Computed values

According to r2SCAN, Mg2Zn3S4Te [R3m] has a volume of 22.6 Å3/atom.
At the MACE-MPA-0 (machine-learned potential) level, Hf2SnN MAX phase shows a volume of 16.8 Å3/atom.
According to r2SCAN, aluminium phosphate [P2_1] has a volume of 15.4 Å3/atom. Experiment gives AlPO4 (P3221) a volume of 12.88 Å³/atom (298 K, diffraction).
According to vdW-DF3-opt2, cubic mercury telluride [F-43m] (under biaxial strain of +0.5% in the (110) plane) has a volume of 36.1 Å3/atom. When unstrained HgTe (F-43m) is measured, the volume is 33.70 Å³/atom (diffraction).
According to r2SCAN+SOC, As1 Ga1 In3 N2 Sb1 [Cm] has a volume of 21.0 Å3/atom.
At the HSE06+D3(BJ) level, As2 O1 S1 Se1 [P1] shows a volume of 20.3 Å3/atom.
At the HSE06+D3(BJ) level, WSnS2Se2 [P-6m2] shows a volume of 20.1 Å3/atom.
According to r2SCAN, MoGa2Al [I4/mmm] has a volume of 14.8 Å3/atom.
At the LDA level, Au1 Hf1 Zr2 [P4/mmm] shows a volume of 20.0 Å3/atom.
At the r2SCAN+rVV10 level, Ge1 Pb1 Se2 Sn2 Te2 [Pm] (under biaxial strain of -1.6% in the (001) plane) shows a volume of 28.5 Å3/atom.
According to r2SCAN+rVV10, Cu2Sb-type manganese aluminum germanide (uniaxial strain ∥ [001]: -1%) has a volume of 14.6 Å3/atom. As measured, unstrained MnAlGe (P4/nmm) has a volume of 15.15 Å³/atom (diffraction).
At the r2SCAN level, MgAgF4 [P21/c] shows a volume of 12.1 Å3/atom.